Calculated properties

At the PBEsol level, CsRbSrSe2O8 in R3m (remark: without LO-TO splitting) shows a top optical phonon of 885 cm⁻¹. According to SevenNet-l3i5 (machine-learned potential), Ti₂SiGe in Cmmm (remark: doubtful: it relaxed to a cell whose proportions differ from the given one's by over 8%; without LO-TO splitting) has a top optical phonon of 288 cm⁻¹. According to PBEsol, In3Al2As4Sb in R3m (remark: without LO-TO splitting) has a top optical phonon of 350 cm⁻¹. At the r2SCAN level, elpasolite Cs₂KAlF₆ in Fm3̄m (remark: without LO-TO splitting) shows a top optical phonon of 566 cm⁻¹. According to SevenNet-l3i5 (machine-learned potential), Cu2InGaSe4 in I-42m (remark: without LO-TO splitting) has a top optical phonon of 230 cm⁻¹. According to r2SCAN, CuAu-ordered copper indium disulfide (+1% biaxial strain in the (001) plane) (remark: without LO-TO splitting) has a top optical phonon of 302 cm⁻¹. In the lab, unstrained CuInS2 (I-42d) shows a highest zone-centre phonon of 328 cm⁻¹ (infrared spectroscopy). At the r2SCAN level, MoB2 in Pmmn (remark: without LO-TO splitting) shows a top optical phonon of 762 cm⁻¹. According to r2SCAN, Ca₂Mg₂AsS₂Cl in Imm2 (remark: without LO-TO splitting) has a top optical phonon of 314 cm⁻¹.